Calculated properties

O'3-sodium nickel oxide | HSEsol | lattice constant a: 5.268 Å | lattice constant b: 2.783 Å | lattice constant c: 5.530 Å | cell angle β: 110.72 degrees [measured: a = 5.321, b = 2.844, c = 5.582 Å (powder diffraction, on the paper's own axes)]
monoclinic Li2In2SiS6 [No. 9] | HSE06+D3 | lattice constant a: 11.938 Å | lattice constant b: 6.843 Å | lattice constant c: 11.932 Å | cell angle β: 110.55 degrees [measured: a = 12.074, b = 7.022, c = 12.08 Å (single crystal, 296 K, single-crystal diffraction, on the paper's own axes)]
ZrS3 [P21/m] | LAK | lattice constant a: 5.250 Å | lattice constant b: 3.689 Å | lattice constant c: 9.231 Å | cell angle β: 97.15 degrees [measured: a = 5.124, b = 3.624, c = 8.98 Å (diffraction, on the paper's own axes)]
tetragonal EuIr2Si2 [No. 139] | optB86b-vdW | lattice constant a: 4.101 Å | lattice constant c: 10.119 Å [measured: a = 4.074, c = 10.108 Å (diffraction)]
half-Heusler zirconium nickel tin | r²SCAN+D3 | lattice constant a: 6.085 Å [measured: a = 6.109 Å (neutron powder diffraction)]
cubic Pd2ZrIn [No. 225] | vdW-DF2 | lattice constant a: 6.807 Å [measured: a = 6.569 Å (polycrystal, 295 K, powder X-ray diffraction)]
alpha-arsenic tritelluride | MS2 | lattice constant a: 14.425 Å | lattice constant b: 4.005 Å | lattice constant c: 9.765 Å | cell angle β: 95.36 degrees [measured: a = 14.337, b = 4.015, c = 9.887 Å (powder diffraction, on the paper's own axes)]
stannite CZTSe | r²SCAN0 | lattice constant a: 5.669 Å | lattice constant c: 11.457 Å [measured: a = 5.681, c = 11.34 Å (stannite, 300 K)]
orthorhombic KIn(TeO3)2 [No. 62] | B3LYP | lattice constant a: 13.737 Å | lattice constant b: 5.887 Å | lattice constant c: 8.723 Å [measured: a = 13.304, b = 5.834, c = 8.251 Å (298 K, diffraction, on the paper's own axes)]
AuTeI [P21/c] | BEEF-vdW | lattice constant a: 8.031 Å | lattice constant b: 7.893 Å | lattice constant c: 7.457 Å | cell angle β: 107.58 degrees [measured: a = 7.313, b = 7.624, c = 7.255 Å (crystal structure determination, on the paper's own axes)]
monoclinic LaVI5O16 [No. 14] | r²SCAN+rVV10 | lattice constant a: 7.422 Å | lattice constant b: 17.956 Å | lattice constant c: 12.550 Å | cell angle β: 124.21 degrees
orthorhombic CsCu2I3 [No. 63] | r²SCAN+D4 | lattice constant a: 10.129 Å | lattice constant b: 13.216 Å | lattice constant c: 6.218 Å [measured: a = 10.548, b = 13.172, c = 6.097 Å (diffraction, on the paper's own axes)]
orthorhombic Rb2CuVS4 [No. 70] | AM05 | lattice constant a: 5.378 Å | lattice constant b: 13.533 Å | lattice constant c: 23.808 Å [measured: a = 5.448, b = 13.31, c = 23.431 Å (X-ray diffraction, on the paper's own axes)]
zircon-type lutetium phosphate [No. 141] | r²SCAN | lattice constant a: 6.809 Å | lattice constant c: 5.961 Å [measured: a = 6.79, c = 5.956 Å (zircon, 298 K, powder XRD Rietveld)]
D022 vanadium trialuminide | HSEsol | lattice constant a: 3.713 Å | lattice constant c: 8.202 Å [measured: a = 3.78, c = 8.33 Å (D0_22)]
trirutile nickel tantalate | LDA | lattice constant a: 4.678 Å | lattice constant c: 8.921 Å [measured: a = 4.716, c = 9.116 Å (50 K, neutron powder diffraction)]